Computed values

Q: What does DFT-r2SCAN give for Li₂GaGe (P6₃/mmc)?
A: The mass density is 3.76 g/cc, the formation energy ΔEcp relative to the most competing phases is 132 meV per atom, the cohesive energy Ec is 2.69 eV per atom and the total DOS at the Fermi energy is 0.45 per eV per atom.

Task: estimate the DFT-r2SCAN result for CoMn₂O₆ (P4₂/mnm).
Answer: volume per atom 8.9 Å3/atom

Q: What does DFT-r2SCAN give for BaYMn₂O₆ (Fm3̄m)?
A: The volume per atom is 11.5 Å3/atom.
As measured, BaYMn2O6 (P2) has a volume of 11.58 Å³/atom (diffraction).

Q: What does DFT-r2SCAN give for CeNiSb (P6₃/mmc)?
A: The net spin moment is 0.00 μB/atom.

Task: estimate the DFT-r2SCAN result for Na₄SrSeI₄ (I4/mmm).
Answer: net spin moment 0.00 μB/atom

Q: What does r²SCAN+rVV10 give for SrLaLuO4 (Pmc21)?
A: The net spin moment is 0.00 μB/atom.

Task: estimate the DFT-r2SCAN result for CdCl2-type NiBr2 (R-3m).
Answer: net spin moment 0.00 μB/atom

Task: estimate the DFT-r2SCAN result for KNaEuTaO5 (P4/nmm).
Answer: enthalpy of formation -2.82 eV per atom

Q: What does vdW-DF3-opt2 give for β-ZrNBr?
A: The volume per atom is 18.6 Å3/atom.
Measurements on ZrNBr (Pmmn) find a volume of 21.37 Å³/atom (diffraction).

Task: estimate the r²SCAN+U result for InAsF₆ (R3̄m).
Answer: volume per atom 15.5 Å3/atom

Task: estimate the DFT-HSE06 result for LiLa2OsO6 (C2/m).
Answer: theoretical Eg (direct) 2.60 eV, mass density 7.74 g/cc and formation energy ΔEcp relative to the most competing phases 14 meV per atom

Task: estimate the DFT-HSE06 result for RbLa3O5 (P63mc).
Answer: theoretical VBM–CBM gap 4.59 eV

Task: estimate the r²SCAN+U result for MgSeO₃·H₂O (P1).
Answer: mass density 3.02 g/cc

Task: estimate the DFT-PBE result for LiSr₂Mg₂N₃ (C2/c).
Answer: enthalpy of formation -0.52 eV per atom

Q: What does DFT-r2SCAN give for Sc3Ir2 (R-3)?
A: The volume per atom is 19.4 Å3/atom.

Task: estimate the DFT-PBE result for I (P4₁2₁2).
Answer: enthalpy of formation -0.01 eV per atom

Task: estimate the r²SCAN+U result for NiMnIn2O6 (P21/c).
Answer: maximum local moment m_max 2.74 Bohr magnetons, magnetic polarization J 0.56 T and energetic preference for ferromagnetism over the lowest-lying alternative ordering 4 meV per magnetic atom
Experimentally, NiMnIn2O6 (P21/c) has an ordered moment of 3 μB (for Mn, 1.5 K, neutron powder diffraction).

Q: What does r²SCAN, Reuss's bound at 300 K give for SnAs₂O₇ (C2)?
A: The r2SCAN Reuss-averaged bulk modulus at 300 K is 88.3 GPa.

Task: estimate the DFT-r2SCAN result for ZnCo2S4 (Fd-3m).
Answer: mass density 4.70 g/cc, formation energy ΔEcp relative to the most competing phases 5 meV per atom and cohesive energy Ec 3.89 eV per atom

Q: What does DFT-r2SCAN give for KPt₄As₂ (Cmmm)?
A: The theoretical VBM–CBM gap is 0.00 eV.

Q: What does r²SCAN+U give for Na₂VIO₇ (Pmna)?
A: The net spin moment is 0.00 μB/atom.

Task: estimate the r²SCAN+U result for CoO (Cmc2₁).
Answer: maximum local moment m_max 2.45 Bohr magnetons, magnetic polarization J 0.00 T and energetic preference for ferromagnetism over the lowest-lying alternative ordering -80 meV per magnetic atom
Experimentally, CoO (Fm-3m) has an ordered moment of 3.8 μB (for Co, bulk).

Q: What does r²SCAN+rVV10 give for NaAuTe4 (P21/c)?
A: The bulk modulus K is 29 GPa.

Task: estimate the DFT-r2SCAN result for BaRe(PO4)2 (C2/m).
Answer: maximum local moment m_max 1.43 Bohr magnetons, magnetic polarization J 0.00 T and energetic preference for ferromagnetism over the lowest-lying alternative ordering -19 meV per magnetic atom